SrMgNiPdSi2 (space group Cm) by PET-OMat-S (machine-learned potential) -> volume 18.7 Å³ per atom
NiSb4Te7 (space group P-3m1), at 4 GPa by optPBE-vdW -> volume 28.5 Å³ per atom
YZr2Ge4 (space group Immm) by PBEsol -> volume 19.6 Å³ per atom
AlGa (space group R-3m) by PBEsol -> volume 16.8 Å³ per atom
Zn2In2GaGe (space group P1), +1.6% biaxial strain in the (001) plane by HSE06 (remark: doubtful: this method may have relaxed the cell to another structure than the given one) -> volume 20.8 Å³ per atom
Ta2CSeTe (space group P3m1) by r2SCAN+D3(BJ) -> volume 18.3 Å³ per atom
FeSe4 (space group C2/m) by PBEsol -> volume 19.3 Å³ per atom
MgZn2S2Se (space group I4mm) by r2SCAN -> volume 18.7 Å³ per atom
NbN (space group Fm-3m) by HSE06 -> volume 10.5 Å³ per atom [measured: volume 10.57 Å³/atom (diffraction)]
Mg4Pt2GaSn (space group P-6m2), -0.5% uniaxial strain along [1-100] by r2SCAN -> volume 18.6 Å³ per atom
YMnCoGe2 (space group I-4m2) by PET-OMat-S (machine-learned potential) -> volume 16.6 Å³ per atom
ScInCS (space group P2/m), +0.5% uniaxial strain along [001] by r2SCAN -> volume 16.2 Å³ per atom
TiIrSi (space group Pnma), -1% uniaxial strain along [001] by PBEsol -> volume 14.2 Å³ per atom
SnCl2F (space group I4/mmm) by r2SCAN -> volume 29.6 Å³ per atom
Rb2AgHoF6 (space group I4/m) by PBEsol -> volume 18.1 Å³ per atom
V5Si (space group Cmmm), -1% biaxial strain in the (001) plane by r2SCAN -> volume 13.0 Å³ per atom